Simulation summary

In2SSeTe, sheet by DFT-PBEsol → mean density of states in a window of roughly ±0.2 eV centred on EF 0.235 states/eV per atom
Hf2TiCN2 (Imm2), +2.25% biaxial strain in the (001) plane, other dimensions held by DFT-PBEsol → mean density of states in a window of roughly ±0.2 eV centred on EF 0.328 states/eV per atom, energy difference ΔE with respect to the unstrained lattice 21.27 meV/atom, average in-plane normal stress (+ tensile, − compressive) 13.62 GPa
FeCoPdNi (Pmmm) by DFT-PBE → mean density of states in a window of roughly ±0.2 eV centred on EF 0.697 states/eV per atom, spin polarization ratio near the Fermi energy -55.80 %, maximum atom-resolved spin moment 2.846 Bohr magnetons
Ti3SeS2 (Cm, monoclinic) by DFT (LDA) (remark: doubtful) → mean density of states in a window of roughly ±0.2 eV centred on EF 0.203 states/eV per atom
Ta2TiC3 (P-3m1), -0.75% biaxial strain in the (11-20) plane by DFT-PBE (remark: doubtful: the average over energy may be far from the value at the Fermi level itself, and can even change the other way) → mean density of states in a window of roughly ±0.2 eV centred on EF 0.322 states/eV per atom
TiGeSi (C2/c, monoclinic), -1% uniaxial strain along [001] by DFT-PBE → mean density of states in a window of roughly ±0.2 eV centred on EF 0.367 states/eV per atom, energy difference ΔE with respect to the unstrained lattice 1.348 meV/atom, σ_uniaxial (tensile > 0) -2.774 GPa
cubic perovskite SrNbO3 (Pm-3m), -1.5% uniaxial strain along [110], other dimensions held by DFT-r2SCAN (remark: doubtful) → mean density of states in a window of roughly ±0.2 eV centred on EF 0.242 states/eV per atom
Cu2AgSb (R-3m, rhombohedral), at 4.5 GPa by DFT-r2SCAN → mean density of states in a window of roughly ±0.2 eV centred on EF 0.287 states/eV per atom
Pd2CaGe2 (I4/mmm, tetragonal), on the lattice of CaNi2Ge2 by DFT-PBEsol → mean density of states in a window of roughly ±0.2 eV centred on EF 0.528 states/eV per atom, directionally averaged bare plasma frequency 5.021 eV, ab-plane unscreened plasma frequency 4.716 eV, Drude ħω_p (c-axis component) 5.581 eV, mean ρ0 × λ over crystal directions 10.84 10⁻¹⁶ Ω m², basal-plane ρλ 10.78 10⁻¹⁶ Ω m²
ordered W0.5Mo0.5N (Pmc2_1, orthorhombic), +3% biaxial strain in the (100) plane, other dimensions held by LAK → mean density of states in a window of roughly ±0.2 eV centred on EF 0.345 states/eV per atom
HfTi3CrN5 (I4mm, tetragonal) by DFT-r2SCAN → mean density of states in a window of roughly ±0.2 eV centred on EF 0.351 states/eV per atom, spin polarization ratio near the Fermi energy -8.30 %, maximum atom-resolved spin moment 2.259 Bohr magnetons
Sn5C3Ge2 (P3m1, trigonal) by DFT-PBEsol → mean density of states in a window of roughly ±0.2 eV centred on EF 0.242 states/eV per atom
SnInNi2 (Fm-3m, cubic) by rSCAN → mean density of states in a window of roughly ±0.2 eV centred on EF 0.309 states/eV per atom, average vF 8.556 10⁵ m/s
SnGeCO (P3m1, trigonal) by DFT-r2SCAN (remark: doubtful) → mean density of states in a window of roughly ±0.2 eV centred on EF 0.057 states/eV per atom
NiPtTe2 (R3m, rhombohedral), +1.6% biaxial strain in the (0001) plane by DFT-r2SCAN → mean density of states in a window of roughly ±0.2 eV centred on EF 0.492 states/eV per atom, average vF 7.020 10⁵ m/s
TiAl3-type Pt3V, -3% uniaxial strain along [110], other dimensions held by DFT-PBE → mean density of states in a window of roughly ±0.2 eV centred on EF 0.882 states/eV per atom, average vF 3.298 10⁵ m/s, spin polarization ratio near the Fermi energy 25.67 %, maximum atom-resolved spin moment 0.522 Bohr magnetons [lab value: unstrained Pt3V (phase not stated): ordered moment 1 μB (for V, 1.7 K, atomically ordered)]
Ga3InN2Sb2 (R3m, rhombohedral) by DFT-PBE → mean density of states in a window of roughly ±0.2 eV centred on EF 0.217 states/eV per atom
rock-salt CdTe (Fm-3m, cubic) by DFT (LDA) → mean density of states in a window of roughly ±0.2 eV centred on EF 0.442 states/eV per atom, average vF 6.130 10⁵ m/s, GH 24.52 GPa, Young's modulus (Voigt–Reuss–Hill average) 65.07 GPa, ν_VRH 0.327, vL (polycrystal) 3.532 km s⁻¹ [lab value: CdTe (F-43m): shear modulus 14 GPa (polycrystal, 298 K), Poisson's ratio 0.4; CdTe (zincblende, F-43m): Young's modulus 37 GPa, longitudinal speed of sound 3.4 km/s (300 K)]
Re7Mo3 (P3m1, trigonal), at 10 GPa by DFT-PBEsol → mean density of states in a window of roughly ±0.2 eV centred on EF 0.963 states/eV per atom
rock-salt LaP (Fm-3m, cubic) by DFT-PBEsol (remark: doubtful) → mean density of states in a window of roughly ±0.2 eV centred on EF 0.114 states/eV per atom
CoTi (P-3m1), on the lattice of CoAl by DFT-r2SCAN → mean density of states in a window of roughly ±0.2 eV centred on EF 1.161 states/eV per atom, spin polarization ratio near the Fermi energy -52.33 %, maximum atom-resolved spin moment 1.990 Bohr magnetons
SnSSe (P6_3mc, hexagonal), on the lattice of WSSe by rev-vdW-DF2 → mean density of states in a window of roughly ±0.2 eV centred on EF 0.714 states/eV per atom
CrLaGe3 (P6_3/mmc, hexagonal), -1.5% uniaxial strain along [11-20] by DFT-PBE → mean density of states in a window of roughly ±0.2 eV centred on EF 0.391 states/eV per atom, spin polarization ratio near the Fermi energy -45.15 %, maximum atom-resolved spin moment 1.559 Bohr magnetons, energy difference ΔE with respect to the unstrained lattice 2.604 meV/atom, σ_uniaxial (tensile > 0) -2.755 GPa [lab value: unstrained CrLaGe3 (hexagonal BaNiO3-type, P63/mmc): ordered moment 1.22 μB (for Cr, neutron diffraction)]
PbAu2PSb (Amm2, orthorhombic), +3.6% uniaxial strain along [010], other dimensions held by DFT-PBE → mean density of states in a window of roughly ±0.2 eV centred on EF 0.353 states/eV per atom
Sb2MnFeO6 (R3, rhombohedral) by DFT-PBE (remark: not the ground state) → mean density of states in a window of roughly ±0.2 eV centred on EF 0.411 states/eV per atom, maximum atom-resolved spin moment 3.502 Bohr magnetons
WRbP2F (P4/mmm, tetragonal) by DFT-PBEsol → mean density of states in a window of roughly ±0.2 eV centred on EF 0.534 states/eV per atom
VCl3 (R-3, rhombohedral), at 4 GPa by PBE+D3(BJ) → mean density of states in a window of roughly ±0.2 eV centred on EF 0.793 states/eV per atom, spin polarization ratio near the Fermi energy 100 %, maximum atom-resolved spin moment 1.816 Bohr magnetons
CuAl (Pmmn, orthorhombic), +1.2% biaxial strain in the (010) plane by DFT-PBEsol → mean density of states in a window of roughly ±0.2 eV centred on EF 0.270 states/eV per atom, average vF 8.284 10⁵ m/s
VMoN2 (P-6m2) by RPBE → mean density of states in a window of roughly ±0.2 eV centred on EF 0.435 states/eV per atom, average vF 3.458 10⁵ m/s
γ′-Co3Ta by DFT-PBEsol → mean density of states in a window of roughly ±0.2 eV centred on EF 0.990 states/eV per atom, average vF 2.520 10⁵ m/s
Y2La2Si3 (P-6m2, hexagonal), at 4.5 GPa by DFT-PBE → mean density of states in a window of roughly ±0.2 eV centred on EF 0.934 states/eV per atom
RuPdGe (P4/nmm), +3% biaxial strain in the (001) plane by TPSS → mean density of states in a window of roughly ±0.2 eV centred on EF 1.127 states/eV per atom, spin polarization ratio near the Fermi energy -8.79 %, maximum atom-resolved spin moment 0.443 Bohr magnetons